Simulation summary

PBEsol predicts that the (010) surface of GaAlTe3 (Cc) (6.3 Å film) has a CBM depth below vacuum of 4.30 eV.

PBEsol predicts that Nb(Hf) in Ti5HfN5 (C2/m, #12) (1 in 4) has a N(E) within ~0.4 eV of E_F of 0.469 states/eV per atom.

TASK gives HfSnS3Se (Imm2) (remark: doubtful) a direction-averaged hole mass m_h (harmonic mean) of 0.483 m₀.

r²SCAN gives H4Pb2CuO4Cl2 (P4mm, #99) a maximum local spin moment of 0.671 μB.

PBEsol predicts that the (010) surface of Co2Hf3Ge4 (C2/m) (6.0 Å film) has a mean nearest-neighbour distance of 2.439 angstrom, a slab thickness between the outermost nuclei of 4.433 angstrom and a minimum atomic pair distance r_min of 2.222 angstrom.

HISS+SOC gives the (100) surface of TaRh2Zn (I4/mmm) (8.1 Å film) (remark: doubtful: it includes the strain energy of another functional's geometry) an E_surf of 2.69 J m-2.

mBEEF predicts that the AgKF6(11-20) surface (R-3m, #166) (11.5 Å film) has a CBM depth below vacuum of 8.37 eV.

r²SCAN gives the Ni3PdGeSi(11-20) surface (P3m1, #156) (4.0 Å film) a mean nearest-neighbour distance of 2.356 angstrom, a slab thickness between the outermost nuclei of 2.344 angstrom and a minimum atomic pair distance r_min of 2.277 angstrom.

PBEsol predicts that V(Al)^0 in AlNb2 (I4/mcm, #140) (24-atom cell, Nb-rich) has an E_form of 2.60 eV.

SG4 gives V(Zr)^0 in AuTiZr2 (P4/mmm, #123) (32-atom cell, from the pure elements) (remark: doubtful: it includes the strain energy of another functional's geometry) an E_form of 2.60 eV.

When Cr5TlSe8 (C2/m) is measured, a = 18.699, b = 3.594, c = 8.942 Å (diffraction, on the paper's own axes). r²SCAN predicts that pseudo-hollandite Cr5TlSe8 has a lattice constant a of 18.95 angstrom, a unit-cell edge length b of 3.666 angstrom and a c lattice constant of 9.089 angstrom.

optB86b-vdW predicts that Zn(Cu) in orthorhombic copper germanium selenide (Imm2, #44) (25% Zn) has a N(E) within ~0.4 eV of E_F of 0.171 states/eV per atom.